Computed values

1. TlCdF3 [Pm-3m]: PBEsol (remark: doubtful: two programs disagree under PBEsol) calculated bandgap energy 3.65 eV
2. Hf3Pt2NiSi3 [Imm2]: TASK calculated bandgap energy 1.10 eV
3. Hf3NiRh2 [P4/mmm]: PBEsol calculated bandgap energy 0.00 eV
4. TaV2Nb2Si10 [I4/mmm]: LDA calculated bandgap energy 0.00 eV
5. Zn6STe5 [P3m1], (10-10)-plane biaxial strain: +3%, cell clamped out of plane: HSE06 calculated bandgap energy 1.22 eV
6. In3Al2N2As3 [R3m], ε_biax = +2.4% in the (0001) plane: PBEsol calculated bandgap energy 0.00 eV
7. Fe6IrGa [R-3m]: HSE06 calculated bandgap energy 0.00 eV
8. Cs2NiBrCl5 [I4mm]: PBEsol calculated bandgap energy 0.47 eV
9. CaNi2As2 [P4/nmm], ε_biax = -3% in the (001) plane: TM calculated bandgap energy 0.00 eV [measured: unstrained CaNi2As2 (I4/mmm): band gap = 0 eV (a metal, no gap)]
10. YSc2SiC [P4/mmm]: HSE06 calculated bandgap energy 0.00 eV
11. KAu2P [I-42d], +1.5% biaxial strain in the (001) plane: HSE06 (remark: doubtful) calculated bandgap energy 1.64 eV
12. ordered Sc4FeIn0.5Ga2.5 [I4/mmm]: r²SCAN+rVV10 calculated bandgap energy 0.00 eV
13. alpha-BaCu2Se2, ε_biax = -1.2% in the (001) plane: HSE06 calculated bandgap energy 1.73 eV [measured: unstrained BaCu2Se2 (Pnma): band gap = 1.63 eV (diffuse reflectance)]
14. Al2NP [R3m], at p = 8 GPa: HSE06 calculated bandgap energy 0.33 eV
15. TaPd [P4/nmm]: HSEsol calculated bandgap energy 0.00 eV
16. Hf2VPb [P4/mmm]: HSE06 calculated bandgap energy 0.00 eV